Simulation summary

[r²SCAN] WBa₂O₅ (space group #62): mean electron effective mass = 1.58 electron masses
[G₀W₀@r2SCAN] Ca5Si2N6 (space group C2/c): calculated excess of the least direct gap over the band gap by G0W0, before the exciton = 0.19 eV
[r2SCAN+rVV10] Pt₄Sc₃Li (space group #123): volume = 16 Å³ per atom
[r2SCAN+rVV10] Zn₂MgAs₂ (space group #164): net magnetic moment = 0.0 μB per atom
[r2SCAN, against HSE06's band edges] Gd2S3-type Y₂O₃, zinc replacing yttrium (Zn_Y): defect's donor level, below the conduction-band bottom = 3.22 eV, defect's acceptor level, above the valence-band top = 1.19 eV, defect's deepest level, from the nearer band edge = 1.19 eV
[the study of doping limits (r2SCAN, against HSE06's band edges)] InO (space group #139): n-type doping limit below the conduction-band bottom = -1.48 eV, p-type doping limit above the valence-band top = 0.68 eV
[HSEsol] Sc₇YAg₈Cs₁₆Br₄₈ (space group #225): density = 4.60 g/cm³, energy above competing phases = 4 meV/atom
[r²SCAN] WB₄ (space group #194): volume = 9 Å³ per atom
[r²SCAN] Cu₅Pt₂Mn (space group #55): density = 12.31 g/cm³, energy above competing phases = 22 meV/atom, cohesive energy = 4.51 eV/atom, states at Fermi level = 0.27 per eV per atom
[DD-r2SCANH with spin-orbit coupling] Y3Ga5O12 (space group Ia-3d): excess of the least direct gap over the band gap by DD-r2SCANH = 0.00 eV
[r2SCAN+rVV10] YRe2 (space group P63/mmc), (10-10) surface: surface energy = 2.4 J/m²
[HSE06 with spin-orbit coupling where it matters, averaged at 300 K, over all directions] CuAu-I ordered In₀.₅Ga₀.₅As: mean hole mass in HSE06 = 0.40 mₑ
[r2SCAN+rVV10] SnSc₃B (space group #221), (310) surface: surface energy = 1.9 J/m²
[r²SCAN] Ba3Pt4Bi4 (space group Immm), (015) surface: work function = 3.8 eV
[r2SCAN+rVV10] ZnC₆O₈N₂·2H₂O (space group #15): density = 2.48 g/cm³, energy above competing phases = 449 meV/atom, cohesive energy = 4.81 eV/atom
[HSE06] KCuHfS3 (space group Cmcm): calculated least direct gap = 1.68 eV, calculated band gap with spin-orbit coupling = 1.64 eV [lab value: optical gap = 1.7 eV (roughly, at an unstated temperature, by diffuse reflectance, on a powder), band gap = 1.7 eV (powder, diffuse reflectance)]
[r²SCAN] ordered CuBSe₁.₅S₀.₅ (space group #5): volume = 16 Å³ per atom
[r2SCAN, at 300 K with vibrations] Cr2AlC MAX phase (space group P63/mmc): volume at 300 K with vibrations by r2SCAN = 11.42 Å³ per atom
[r²SCAN] CaSc5Pd6 (space group P4/mmm), neutral Pd vacancy, Pd-rich: formation energy = 1.9 eV
[r²SCAN] Ir₃TaMg₂ (space group #65): bulk modulus = 192 GPa
[r2SCAN+rVV10] MoIn₂₀Au₃Se₃₂ (space group #8): net magnetic moment = 0.0 μB per atom
[r²SCAN] Sr2PdSn6 (space group Cmce), (113) surface: surface energy = 0.7 J/m²
[r²SCAN] Al2TeS2 (space group I41md), (101) surface (remark: may be polar): surface energy = 0.7 J/m²
[r²SCAN] orthorhombic TiCaO₃ (space group #62), (001) surface: surface energy = 1.1 J/m²
[r²SCAN] AlMoFe₂ (space group #225): net magnetic moment = 0.0 μB per atom
[r²SCAN] TiPb₁₅O₁₇ (space group #25): volume = 20 Å³ per atom
[r2SCAN+U] Pt₄CoCu₄La₁₆Ba₇O₄₀ (space group #1): volume = 16 Å³ per atom
[r²SCAN] Mn2Al5 (space group P63/mmc), no spin: density = 4.18 g/cm³, cohesive energy = 3.55 eV/atom, states at Fermi level = 0.935 per eV per atom
[G₀W₀@r2SCAN] Al₂Ge₂O₇ (space group #15): calculated band gap by G0W0 = 7.08 eV
[r²SCAN] Nb₃Se₃S (space group #176): volume = 21 Å³ per atom
[r²SCAN] CuGeAsTe (space group #29), (001) surface: surface energy = 0.5 J/m²
[r²SCAN] Sc3Fe8Al (space group R3m), (0001) surface: surface energy = 1.9 J/m²